Computed values

At the HSE06@PBE level, Sn<sub>2</sub>CdCaO<sub>6</sub> (R3, No. 146) shows a calculated lowest direct band-gap energy E<sub>dir</sub> of 3.271 eV.

According to PET-OMat-S (machine-learned potential), ScNbSi4 (I4/mmm) has a cell volume per atom of 17.7 Å³/atom.

At the DFT-PBEsol level, SrAl2ZrO6 (R32) (at 16 GPa) shows a cell volume per atom of 9.5 Å³/atom.

According to TPSS, PdAg2Cu3Sn2 (Pm) (-1.6% uniaxial strain along [100]) has a mean density of states in a window of roughly ±0.2 eV centred on E<sub>F</sub> of 0.319 states/eV per atom.

According to DFT-PBEsol, Cs3AuSe (P63/mmc) (on the lattice of Cs3AuS) has a harmonic average of the effective mass of holes over crystal directions of 1.928 mₑ.

At the HSE06@PBE level, ZnO (-0.8% biaxial strain in the (0001) plane) shows a calculated lowest direct band-gap energy E<sub>dir</sub> of 2.579 eV. Measurements on unstrained ZnO (wurtzite, P63mc) find a band gap of 3.2 eV.

At the DFT (LDA) level, a 2D slab of Sb (remark: doubtful: differences from other cells or methods may come from unequal k-meshes, smearings or other settings) shows a mean in-plane stiffness (2D Young's modulus) of 37.90 N/m.

According to PBE+D3(BJ), PtZrS<sub>4</sub> (P2/m, No. 10) (-2% uniaxial strain along [010]) has an electron band mass of 0.42 mₑ.

At the DFT-PBEsol level, FeCoPtNi (Pmmm) shows an E<sub>form</sub> of -0.13 eV per atom.

At the DFT (LDA) level, a 2D slab of FeSe (+1.5% biaxial strain in its plane) (remark: doubtful) shows a work function φ of 4.40 eV.

At the DFT-PBEsol level, CdTe (P6<sub>3</sub>mc, No. 186) shows a cell volume per atom of 34.3 Å³/atom. Experiment gives CdTe (F-43m) a volume of 34.01 Å³/atom (diffraction).

According to DFT-PBEsol, Al<sub>2</sub>YScN<sub>4</sub> (P2/m, No. 10) (-3% biaxial strain in the (010) plane) has an E(ε) − E(0) of 29.57 meV/atom and a ⟨σ<sub>∥</sub>⟩ (tension positive) of -15.40 GPa.

According to DFT-PBEsol, PdF<sub>2</sub> (P4<sub>2</sub>/mnm, No. 136) (on the lattice of CoF2) (remark: without LO-TO splitting) has an ω<sub>max</sub>(Γ) of 597 cm^-1.

According to DFT-PBE, SnZn<sub>2</sub>CdSe<sub>2</sub>Te<sub>2</sub> (Cmm2, No. 35) has an electron band mass of 0.32 mₑ.

At the DFT-PBEsol level, FePtPdNi (Pmmm) shows a cell volume per atom of 13.1 Å³/atom.

According to DFT-PBE, Nb<sub>2</sub>TiN<sub>3</sub> (C2/m, No. 12) has a distance from titanium to the closest atom in its first coordination shell of 2.101 Å and a longest Ti–X distance (X = first-shell neighbor) of 2.143 Å.

According to DFT-PBEsol, Sn<sub>2</sub>Fe<sub>6</sub>Hf<sub>3</sub>C (P-3m1, No. 164) has an E<sub>form</sub> of 0.11 eV per atom.

At the DFT-PBEsol level, VMo4Si10 (I4/mmm) shows a cell volume per atom of 13.1 Å³/atom.

At the DFT (LDA) level, CdAg (P4/mmm, No. 123) shows a Debye temperature from elastic constants of 192.2 K.

At the WC level, SrTiO3 (R3m) (remark: doubtful) shows a harmonic average of the effective mass of holes over crystal directions of 1.132 mₑ.

At the HSE06@PBE level, AlSb (+2% biaxial strain in the (111) plane) shows a calculated band-gap energy of 1.40 eV. Measurements on unstrained AlSb (zincblende, F-43m) find a band gap of 1.6 eV (0 K).

At the DFT (LDA) level, Na6MnCl8 (Fm-3m) shows a maximum site-projected spin moment of 4.577 μB.

According to SevenNet-l3i5 (machine-learned potential), SnPbFe<sub>3</sub> (R-3m, No. 166) has a lowest zone-center optical phonon frequency (negative if imaginary) of 46.24 cm^-1.

According to DFT (LDA), Cd<sub>3</sub>SeTe<sub>2</sub> (P6<sub>3</sub>mc, No. 186) has a total energy minus that of the P3m1 configuration in which 33% of pairs are unlike of 0.014 meV/atom.

At the DFT-PBE level, CsCrP2Te7 (C2) (+1% uniaxial strain along [100]) shows a cell volume per atom of 40.3 Å³/atom.

According to revPBE, C15 W<sub>2</sub>Zr (+2.25% biaxial strain in the (001) plane) has a cell volume per atom of 19.3 Å³/atom. Experimentally, unstrained W2Zr (Fd-3m) has a volume of 18.40 Å³/atom (diffraction).

According to SevenNet-l3i5 (machine-learned potential), Ba3CdF8 (Pm) (-1.2% uniaxial strain along [100]) has a cell volume per atom of 17.5 Å³/atom.

According to EAM (force field), W<sub>3</sub>Ti (P2/m, No. 10) (+0.75% uniaxial strain along [001]) has an E(ε) − E(0) of 0.855 meV/atom and a uniaxial stress (+ tensile, − compressive) of 2.239 GPa.

At the SevenNet-0 (machine-learned potential) level, Zn<sub>2</sub>HfSr (P4/mmm, No. 123) (+2% uniaxial strain along [001]) shows an E(ε) − E(0) of 1.065 meV/atom and a uniaxial stress (+ tensile, − compressive) of 0.746 GPa.

At the DFT-PBE level, ordered Al<sub>0.25</sub>In<sub>0.75</sub>Bi (P-43m, No. 215) shows a density of 6.537 g/cc, an average distance from each atom to its closest neighbor of 2.869 Å, a lattice parameter a of 6.744 Å and an avg. NN distance at the Bi site (4 neighbors) of 2.921 Å.

According to DFT (LDA), MoTi<sub>2</sub>ZrN<sub>4</sub> (R3m, No. 160) (+1.2% biaxial strain in the (10-10) plane) has a calculated band-gap energy of 0.00 eV.

According to SevenNet-l3i5 (machine-learned potential), MnCrSTe (P3m1, No. 156) has an E<sub>form</sub> of -0.28 eV per atom.